First-principles data

Experimentally, InN (F-43m) has a highest zone-centre phonon of 457 cm⁻¹ (film, Raman scattering). According to PBEsol, rock salt indium nitride [Fm-3m] (+1.5% biaxial (001) strain at constant perpendicular cell length) (remark: without LO-TO splitting) has a top zone-centre optical mode of 284 cm-1. According to AM05, zinc metasilicate [Ibam] (relaxed from C2/c) has a calculated minimum direct band gap of 3.728 eV.